{"compound": "PbNa2GeO4", "space_group": "I222", "method": "r2SCAN", "calculated direct band gap [eV]": 3.547}
{"compound": "C14H12Br4", "space_group": "P-1", "method": "r²SCAN+D3(BJ)", "calculated direct band gap [eV]": 2.837}
{"compound": "Pb2Cd3Se3Te2", "space_group": "R3m", "method": "r2SCAN", "calculated direct band gap [eV]": 1.396}
{"compound": "MgHg7Te8", "space_group": "I-42m", "system": "on the lattice of MgCd7Te8", "method": "r²SCAN0", "calculated direct band gap [eV]": 0.922}
{"compound": "wurtzite beryllium monoxide", "space_group": "P6_3mc", "method": "GW (G₀W₀@PBE)", "calculated direct band gap [eV]": 10.35, "experiment": "band gap 10.6 eV (wurtzite)"}
{"compound": "As2S3 (arsenious sulfide)", "space_group": "P2_1/m", "method": "r²SCANh", "calculated direct band gap [eV]": 1.218, "median energy of optical transitions [eV]": 2.982, "experiment": "As2S3 (phase not stated): smallest direct gap 2.9 eV (single crystal, 10 K, strong direct-transition edge, optical absorption)"}
{"compound": "Pb7STe6", "space_group": "R-3m", "method": "HSE06", "calculated direct band gap [eV]": 1.070}
{"compound": "C4H9N5", "space_group": "C2/c", "method": "HSE06+D3", "calculated direct band gap [eV]": 6.993}
{"compound": "PbHg5S6", "space_group": "P3m1", "system": "on the lattice of PbCd5S6", "method": "HSE06", "calculated direct band gap [eV]": 0.826}
{"compound": "MgHgZnS3", "space_group": "P3m1", "method": "mBJ", "calculated direct band gap [eV]": 2.010}
{"compound": "hexagonal cadmium(II) telluride", "system": "strained +1.5% in shear between [0001] and [11-20]", "method": "GLLB-SC", "calculated direct band gap [eV]": 1.359, "experiment": "CdTe (P63mc): band gap 1.47 eV (film, UV-Vis absorption)"}
{"compound": "C22F14 (tetradecafluoropentacene)", "space_group": "C2/m", "system": "under 2 GPa", "method": "DD-r²SCANH", "calculated direct band gap [eV]": 4.024, "experiment": "C22F14 (P21/c): band gap 2.5 eV (film, 10 nm)"}
{"compound": "Mg3Zn3Se5Te", "space_group": "P3m1", "system": "at the lattice parameters of Cd3Zn3Se5Te", "method": "HSE06", "calculated direct band gap [eV]": 1.659, "median energy of optical transitions [eV]": 6.279}
{"compound": "Hf3Pt2NiGe3", "space_group": "P3m1", "method": "LDA", "calculated direct band gap [eV]": 1.311}
{"compound": "Pb6CdSnSe8", "space_group": "P2/m", "system": "-0.5% uniaxial deformation along [100]", "method": "BEEF-vdW", "calculated direct band gap [eV]": 0.399}
{"compound": "Cd2Ge3O8", "space_group": "C2/m", "system": "+2.4% uniaxial strain along [100]", "method": "TASK", "calculated direct band gap [eV]": 3.473}
{"compound": "CS2 (carbon bisulfide)", "space_group": "Cmce", "method": "DD-r²SCANH", "calculated direct band gap [eV]": 5.850}
{"compound": "C16H11N3", "space_group": "P-1", "system": "under 1 GPa", "method": "LDA", "calculated direct band gap [eV]": 1.784}
{"compound": "InSiTe3", "system": "two-dimensional crystal, in-plane εxx = εyy = -3%", "method": "HSEsol", "calculated direct band gap [eV]": 1.453}
{"compound": "C10H6In2F4N4", "space_group": "C2/m", "method": "r²SCAN+rVV10", "calculated direct band gap [eV]": 3.611}
{"compound": "C14H10Br2", "space_group": "P2_1/c", "system": "under 1.5 GPa", "method": "r²SCAN+D3(BJ)", "calculated direct band gap [eV]": 3.567}
{"compound": "monoclinic disilver carbonate", "system": "-0.75% uniaxial deformation along [100]", "method": "LAK", "calculated direct band gap [eV]": 1.659}
{"compound": "chalcopyrite MgSiAs2", "space_group": "I-42d", "system": "+2.25% shear strain between [100] and [001]", "method": "HSE06", "calculated direct band gap [eV]": 1.810, "median energy of optical transitions [eV]": 5.070, "E_strain [meV/atom]": 1.744, "shear stress [GPa]": 1.066, "experiment": "unstrained MgSiAs2 (I-42d): band gap 1.83 eV"}
{"compound": "Ne", "space_group": "Fm-3m", "method": "PBE0-1/3", "calculated direct band gap [eV]": 16.69, "experiment": "Ne (Fm-3m): band gap 21.58 eV (at an unstated temperature, by optical transmission, on a film)"}
{"compound": "Pb2CdZnSe4", "space_group": "P3m1", "method": "HSE06", "calculated direct band gap [eV]": 1.941}
{"compound": "vacancy-ordered double perovskite cesium hexachloroplatinate(IV)", "system": "+0.8% uniaxial deformation along [110]", "method": "GW (G₀W₀@r²SCAN)", "calculated direct band gap [eV]": 4.556, "experiment": "unstrained Cs2PtCl6 (Fm-3m): optical gap 2.16 eV (powder)"}
{"compound": "C3H12GaN", "space_group": "R3m", "system": "under 2 GPa", "method": "DD-r²SCANH", "calculated direct band gap [eV]": 8.936}
{"compound": "C7H5Br2NO2", "space_group": "P-1", "system": "+2% uniaxial deformation along [010]", "method": "HSE06+D3(BJ)", "calculated direct band gap [eV]": 3.770, "hole effective mass (harmonic mean over directions) [m_0]": 2.537}
{"compound": "Pb2SnSTeSe", "space_group": "Cmcm", "method": "HSE06", "calculated direct band gap [eV]": 0.532}
{"compound": "CTe2 (carbon ditelluride)", "space_group": "Pbcn", "system": "(001) in-plane biaxial strain of +1.6%", "method": "HSE06+D3", "calculated direct band gap [eV]": 1.721, "hole effective mass (harmonic mean over directions) [m_0]": 0.537, "E_strain [meV/atom]": 0.386, "direction-averaged in-plane stress σip (positive for tension) [GPa]": 0.103}
{"compound": "PbBF5", "space_group": "Pmn2_1", "system": "at the lattice parameters of BaBF5", "method": "rSCAN", "calculated direct band gap [eV]": 5.990}
{"compound": "Li2Au2SeS", "space_group": "C2/m", "system": "(010) in-plane biaxial strain of +1%", "method": "HSE06", "calculated direct band gap [eV]": 2.501, "E_strain [meV/atom]": 0.397, "direction-averaged in-plane stress σip (positive for tension) [GPa]": 0.409}